Compound, Space group, Case, observed, Method, Remark, Result
EuNbO4, I41/amd, -, -, r2SCAN meta-GGA, -, volumetric mass density 5.63 g/cc; formation energy ΔE_cp relative to the most competing phases 128 meV per atom; E_coh per atom 6.36 eV/atom
SbBO2F2, Cc, -, -, r²SCAN+D4, -, average volume per atom 12.2 Å³/atom
K2PdS2, Immm, -, -, r2SCAN meta-GGA, -, volumetric mass density 3.42 g/cc; formation energy ΔE_cp relative to the most competing phases -71 meV per atom; E_coh per atom 3.42 eV/atom
Na2CdGeSe4, I-4, -, -, HSEsol, -, total magnetic moment per atom 0.00 μB per atom
TaTl3S4, I-43m, -, band gap 2.7 eV (optical absorption edge), HSE06 with spin-orbit coupling, -, calculated band gap 2.68 eV
MoErB3, P21/m, spin polarisation off, -, DFT (PBE), -, heat of formation -0.65 eV/atom
ZnZrB2O6, R-3, -, -, r2SCAN meta-GGA, -, calculated band gap 4.58 eV
Co3Tl8Cl14, C2, -, -, r²SCAN+U+rVV10, the magnetic order is undecided, largest local moment 2.57 μB; magnetisation μ_0M 0.05 T; magnetic energy difference ΔE = E_other − E_FM (lowest-energy other order) -16 meV per magnetic atom
Al3Ni2Lu, P6/mmm, -, -, r2SCAN meta-GGA, -, shear modulus μ 81 GPa; elastic modulus 201 GPa
Ni15Mn2Ca2, R-3m, -, -, r2SCAN meta-GGA, -, heat of formation -0.10 eV/atom
Cu3K5Br9, I4mm, -, -, r²SCAN+rVV10, -, average volume per atom 29.2 Å³/atom
BiO2, C2/c, -, -, r2SCAN meta-GGA, -, volumetric mass density 9.31 g/cc; formation energy ΔE_cp relative to the most competing phases 1 meV per atom